DFT results

PBE+D3(BJ) gives LiBiCl₄ (space group #12) a unit cell dimension a of 11.89 angstrom, a lattice parameter b of 3.922 angstrom, a c lattice constant of 6.627 angstrom, a density of 3.902 g/cm^3, a mean nearest-neighbour distance of 2.625 angstrom and a conventional-cell β of 99.83 °. PBE+D3(BJ) predicts that a neutral arsenic vacancy (V_As) (site 2 of 3) in ordered InP₀.₂₅As₀.₇₅ (space group #156) (32 atoms per supercell) (remark: doubtful) has a net spin magnetic moment per cell of 0.214 μB and a largest atomic spin magnetic moment of 0.038 μB. HSE06@PBE predicts that the (010) surface of silica (space group #9) (8.8 Å thin film) has a CBM depth below vacuum of 4.41 eV. Experiment gives SiO2 (phase not stated) an electron affinity of 0.9 eV. optB88-vdW predicts that the (101) surface of CuAl2-type Ta₂Ni (9.6 Å thin film) has a density of states within about 0.2 eV of the Fermi energy of 1.100 states/eV per atom. DFT (PBEsol) predicts that the (010) surface of HfMoP₂ (space group #44) (3.4 Å thin film) (remark: doubtful: it includes the strain energy of another functional's geometry) has a specific surface energy of 2.19 J/m^2. DFT (PBE) gives ordered HfSn₀.₂₅Ge₀.₂₅Si₀.₅O₄ (space group #115) a formation energy of -2.82 eV/atom. DFT (r2SCAN) predicts that Ti₂ZrRuO₈ (space group #71) has a net spin moment of 0.17 μB/atom. HSE06@PBE gives the (110) surface of NbNO (space group #109) (8.4 Å thin film) a calculated band-gap energy of 3.12 eV. Experiment gives NbNO (P21/c) a band gap of 2.1 eV (film). DFT (r2SCAN) gives a neutral C interstitial in Ti8N5 (space group P-4m2) (26-atom cell) a displacement d_max of the most displaced host atom of 2.897 angstrom. PBE+D3(BJ) predicts that CsKCl2 (space group P4/mmm) (remark: doubtful: the cell and its end members may not have kept one structure) has a CsCl–KCl mixing energy (Pm-3m endmembers as reference) of 40.29 meV/atom. HSE06@PBE predicts that ordered HgAl₀.₅In₁.₅Se₄ (space group #5) has a calculated band-gap energy of 1.53 eV. optB88-vdW gives a neutral manganese self-interstitial (Mnᵢ) in Mn₅O₈ (space group #12) (26 atoms per supercell) (remark: doubtful: the moment doesn't fit the electron count, so bands are partly filled on this k-mesh) a net spin magnetic moment per cell of 2.768 μB and a largest atomic spin magnetic moment of 4.125 μB. DFT (PBE) gives the (010) surface of ordered Hf₀.₅Zr₀.₅N (space group #12) (8.0 Å thin film) a work function of 3.18 eV. hybrid DFT (HSE06) gives a nanosheet of Bi₃SbSe₃Te₃ (remark: doubtful) a CBM depth below vacuum of 4.59 eV. DFT (PBE) predicts that Ta substituting for Ti in SrPbTi2O6 (space group P4mm) (25% Ta) (remark: doubtful: the moment doesn't fit the electron count, so bands are partly filled on this k-mesh) has a net spin magnetic moment per cell of 0.625 μB and a largest atomic spin magnetic moment of 0.153 μB. DFT-LDA predicts that the (11-20) surface of ordered NaCl₀.₅Br₀.₅ (space group #166) (15.9 Å thin film) has a CBM depth below vacuum of 2.31 eV.